Simulation summary

formula & symmetry & system & functional & result & experimental value \\
\hline
AgAuCdO2 & C2/c & - & mBJ & mean electron mass 1.00 m_e & - \\
Ba2BiVN4 & P4mm & - & DFT-PBEsol & volume 18 Å³/atom & - \\
SrInAlF6 & P312, #149 & - & PET-MAD-S 1.6 (machine-learned potential) & volume 18 Å³/atom & - \\
Fe4Co3 & I4/mmm, #139 & P = 16 GPa & GAM & density of states within about 0.2 eV of the Fermi level 0.562 states/eV per atom; spin polarisation near the Fermi level -54.76 %; largest spin moment on one atom 2.821 μB & - \\
Ti3Si5C8 & P3m1, #156 & +1% (11-20) biaxial strain & DFT-HSE06 & calculated band gap 1.4 eV & - \\
Fe4IrGa5 & P4/mmm, #123 & - & OFR2 & density of states within about 0.2 eV of the Fermi level 0.842 states/eV per atom; spin polarisation near the Fermi level -64.60 %; largest spin moment on one atom 1.011 μB & - \\
MgLaIrGe2 & I-4m2, #119 & - & DFT-r2SCAN & density of states within about 0.2 eV of the Fermi level 0.429 states/eV per atom & - \\
C6H6S6 & P21/c, #14 & ε_[010] = +0.8%, uniaxial & HSE06+D3 & volume 14 Å³/atom & unstrained C6H6S6 (P21/c): volume 14.51 Å³/atom (293 K, diffraction) \\